- Cs$_{4}$MnGe$_{2}$O$_{7}$ (P$\bar{1}$, #2): PBE+U mean atomic volume 23.6 Å^3/atom
- Nb4CN3 (P3m1): PET-MAD-S 1.6 (machine-learned potential) mean atomic volume 13.5 Å^3/atom
- ZrPtSi2 (Pmn21): DFT (PBEsol) a 4.065 Å, length of lattice vector b 5.748 Å, c 5.292 Å, volumetric mass density 9.197 g/cm3, mean distance to the closest neighbouring atom 2.572 Å, shortest Si–neighbor distance in the first coordination shell 2.504 Å
- ordered W$_{0.25}$Mo$_{0.75}$Se$_{0.75}$S$_{0.75}$Te$_{0.5}$ (Pm, #6), +4.5% (001) biaxial strain: PBE+D3(BJ) a 5.904 Å, length of lattice vector b 3.430 Å, c 12.68 Å, volumetric mass density 6.853 g/cm3, mean distance to the closest neighbouring atom 2.514 Å, shortest Mo–neighbor distance in the first coordination shell 2.435 Å
- TiIr$_{2}$Al$_{3}$ (P$\bar{3}$m1, #164), with the lattice vectors of TiNi$_{2}$Al$_{3}$: DFT (PBE) calculated bandgap 0.00 eV
- Ti$_{2}$MnOs (Fm$\bar{3}$m, #225), at a pressure of 6 GPa: DFT (PBEsol) net spin moment 0.11 μB/atom
- InGaAlN$_{3}$ (Cm, #8): DFT (PBEsol) G$_{Hill}$ 88.07 GPa, Young's modulus (Voigt–Reuss–Hill average) 225.8 GPa, Poisson's ratio (Voigt–Reuss–Hill average) 0.282, empirical Vickers hardness estimate 13.30 GPa, speed of sound (longitudinal, polycrystalline) 7.116 km s⁻¹
- Ta2NbWAl12 (Pmmm), at 20 GPa: DFT (PBEsol) a 3.686 Å, length of lattice vector b 7.345 Å, c 8.131 Å, volumetric mass density 7.261 g/cm3, mean distance to the closest neighbouring atom 2.598 Å, shortest W–neighbor distance in the first coordination shell 2.591 Å
- w-boron nitride, +2.4% (0001) biaxial strain: DFT (PBE) energy relative to the unstrained structure 20.00 meV/atom, average in-plane normal stress (+ tensile, − compressive) 22.54 GPa
- Ag$_{2}$NiSn (F$\bar{4}$3m, #216), with the lattice vectors of Cu$_{2}$NiSn: DFT (PBEsol) N(E) within ~0.2 eV of E$_{F}$ 0.320 states/eV per atom, avg. Fermi velocity v$_{F}$ 10.08 10⁵ m/s, maximum atom-resolved spin moment 0.000 μ_B
- perovskite potassium nickel trifluoride, +2.4% axial strain along [110] at fixed cross-section: mBJ (remark: doubtful) electron effective mass 3.04 m_e
- zinc-blende aluminum nitride: r2SCAN meta-GGA mean atomic volume 10.4 Å^3/atom; vs observed: AlN (P63mc): volume = 10.43 Å³/atom (diffraction)
- ordered InGa$_{0.5}$Al$_{0.5}$O$_{3}$ (R3, #146), +3% (11$\bar{2}$0) biaxial strain: SevenNet-l3i5 (machine-learned potential) mean atomic volume 11.6 Å^3/atom
- GeSc4Te7 (P-3m1): vdW-DF-cx E$_{form}$ -1.05 eV/atom
- KFeZr$_{2}$O$_{6}$ (Amm2, #38): HSE06 hybrid DFT (remark: not the ground state) maximum atom-resolved spin moment 3.792 μ_B
- Al3BiO6 (R3): DFT (PBE) mean atomic volume 10.3 Å^3/atom
- ordered Zn$_{0.5}$Hg$_{0.5}$Se$_{0.5}$Te$_{0.5}$ (Pmm2, #25), -0.5% (100) biaxial strain: DFT (PBE) (remark: without LO-TO splitting) highest phonon wavenumber at q = 0 (without LO–TO splitting) 175 cm-1
- WVS2Te2, sheet, on the lattice of WMoS2Te2: DFT (PBE) calculated bandgap 0.00 eV
- Cs$_{3}$V$_{2}$CrF$_{12}$ (Amm2, #38): HSEsol net spin moment 0.39 μB/atom
- Pb$_{3}$Se$_{2}$Te (P$\bar{3}$m1, #164), -1.5% (0001) biaxial strain: DFT (PBEsol) (0001) out-of-plane strain 1.637 %
- hexagonal close-packed yttrium, -1.5% axial strain in the [11$\bar{2}$0] direction: r²SCAN+rVV10 N(E) within ~0.2 eV of E$_{F}$ 1.869 states/eV per atom, avg. Fermi velocity v$_{F}$ 2.774 10⁵ m/s, energy relative to the unstrained structure 1.632 meV/atom, σ (uniaxial, tension positive) -1.025 GPa
- Au (Fm-3m): DFT (PBE) bulk elastic modulus 146 GPa; vs observed: bulk modulus = 180 GPa (fcc)
- CdSb$_{2}$ (Pna2$_{1}$, #33): PET-OMat-S (machine-learned potential) E$_{form}$ 0.01 eV/atom
- zinc-blende Si$_{0.5}$Ge$_{0.5}$: DFT (PBEsol) (remark: without LO-TO splitting) highest phonon wavenumber at q = 0 (without LO–TO splitting) 406 cm-1; vs observed: Si0.5Ge0.5 (diamond-type random alloy, Fd-3m): highest zone-centre phonon = 490 cm⁻¹ (film, 300 K, Raman scattering)
- ordered Mg$_{0.5}$Zn$_{0.5}$O (P3m1, #156), +1.5% (0001) biaxial strain: LDA+U energy relative to the unstrained structure 2.692 meV/atom, average in-plane normal stress (+ tensile, − compressive) 2.680 GPa
- TaNb2B2 (P4/mbm), +4.5% biaxial strain in the (001) plane: r2SCAN meta-GGA (001) out-of-plane strain -2.677 %
- rutile VO2 (P42/mnm): SevenNet-0 (machine-learned potential) lowest ω$_{opt}$(Γ) (< 0 if imaginary) 15.37 cm-1
- CsRbLi$_{4}$Cl$_{6}$ (C2/m, #12), +1% (001) biaxial strain: DFT (PBE) longest Rb–neighbour distance in the first coordination sphere 4.487 Å, (001) out-of-plane strain -0.446 %
- Tl$_{2}$PbSnIBr$_{5}$ (Pmmm, #47): optB86b-vdW calculated bandgap 0.56 eV
- face-centered cubic tantalum: DFT (PBEsol) volumetric mass density 16.45 g/cm3, mean distance to the closest neighbouring atom 2.956 Å, a 4.181 Å, ⟨d$_{NN}$⟩ (Ta site, 12-fold coordination) 2.956 Å; vs observed: Ta (Im-3m): density = 16600 kg/m³ (at STP)
- Sr$_{2}$TiRuO$_{6}$ (P4/mcc, #124): MACE-MPA-0 (machine-learned potential) mean atomic volume 12.4 Å^3/atom
- rubidium nickel fluoride (Pm$\bar{3}$m, #221): DFT (PBEsol) (remark: doubtful) direction-averaged hole mass m$_{h}$ (harmonic mean) 8.561 m_e